Calculated properties

Si6GeC3Sn2 (space group Cm, #8) by rev-vdW-DF2 → volume 17.8 Å³/atom
ordered Hg0.5Zn0.5Se (space group P63mc, #186), (10-10) surface, film 7.3 angstroms in thickness by DFT-PBE → CBM depth below vacuum 4.69 eV
gallium arsenide, (110) film, ca. 10 Å thick, outermost arsenic exchanged for antimony by HSE06@PBE → CBM depth below vacuum 3.87 eV
ordered PtPdGe0.5Sn0.5 (space group Pmmm, #47) by DFT-PBE → D(E) averaged from about 0.4 eV below to about 0.4 eV above EF 0.313 states/eV per atom
GeBi2Te4 (space group R3m), neutral Bi vacancy (site 1 of 2), 28-atom cell by rVV10 → calculated largest energy gap near the Fermi level 0.241 eV, calculated HOMO-LUMO energy gap ΔEHL 0.000 eV [experiment: undoped GeBi2Te4 (R-3m): band gap = 0.2 eV]
GST124 (space group R3m, #160), sheet, 1 layer thick by vdW-DF-cx → calculated smallest valence-to-conduction band gap at the same k-point 0.550 eV
ordered In0.5Al0.5GaO3 (space group R3, #146) by DFT-PBE (remark: doubtful: it includes the strain energy of another functional's geometry) → formation energy referenced to the R3 phases of InGa3O6 and InAl3O6 3.393 meV atom⁻¹
hexagonal niobium diboride, zirconium incorporated on the niobium sublattice (Zr(Nb)), site fraction 1/8 by vdW-DF-C09 (remark: doubtful: it includes the strain energy of another functional's geometry) → substitutional energy -0.94 eV